DFT results

FeGeSi in Fmmm, orthorhombic
functional: MACE-MPA-0 (machine-learned potential)
bulk elastic modulus: 107 GPa

CoTi in Pm3̄m, cubic
functional: DFT (PBE)
bulk elastic modulus: 165 GPa
experimental value: bulk modulus = 154 GPa